Simulation summary

DFT-PBE gives Ge5 Sn1 in P3m1 (at 3 GPa) an a-axis lattice constant of 4.115 angstrom, a cell length c of 10.11 angstrom, a volumetric mass density of 5.399 g/cm^3, an average nearest-neighbor distance ⟨dNN⟩ of 2.485 angstrom, a minimum first-shell coordination distance d_min of Ge of 2.452 angstrom and a distance from germanium to the furthest atom in its first coordination sphere of 2.637 angstrom.

DFT-PBEsol gives Al3PAs2 in Cmc21 an a-axis lattice constant of 11.86 angstrom, a cell parameter along the b axis of 6.850 angstrom, a cell length c of 6.497 angstrom, a volumetric mass density of 3.293 g/cm^3, an average nearest-neighbor distance ⟨dNN⟩ of 2.398 angstrom and a minimum first-shell coordination distance d_min of P of 2.370 angstrom.

DFT-PBEsol predicts that Ga1 N2 Y1 in P3m1 has a K0 of 129 GPa.

DFT-r2SCAN predicts that Mo1 N3 Ti1 V1 in Imm2 (at 9 GPa) has a volume per atom of 9.2 Å³ per atom.

DFT-PBE predicts that Ga2NP in P3m1 (-1.5% biaxial strain in the (0001) plane) has a volume per atom of 15.7 Å³ per atom.

DFT-PBE gives Cd2MgSeTe2 in P3m1 a volume per atom of 33.3 Å³ per atom.

DFT-PBEsol gives Al7 Ni1 in I4/mmm (+2.4% biaxial strain in the (001) plane) (remark: doubtful) a strain energy per atom of 11.94 meV atom⁻¹.

DFT (LDA) predicts that Mg2ZnCl6 in C2/m has an average electron effective mass of 1.08 m0.

DFT-PBEsol gives Sr (strontium) in Im3̄m a volume per atom of 50.9 Å³ per atom. As measured, Sr (Fm-3m) has a volume of 56.32 Å³/atom (diffraction).

DFT-HSE06 gives Hf4 S5 Se1 Te2 in P3m1 (at 2 GPa) a calculated band-gap energy of 0.00 eV.

SCAN gives Cd3AlGaSnO8 in Cm (-2% biaxial strain in the (010) plane) an average electron effective mass of 0.22 m0.

DFT-PBE gives Pt3IrSi4 in Pm (+3% biaxial strain in the (001) plane) a distance from platinum to the furthest atom in its first coordination sphere of 2.953 angstrom and an out-of-plane strain ε⊥ for the (001) orientation of -2.549 %.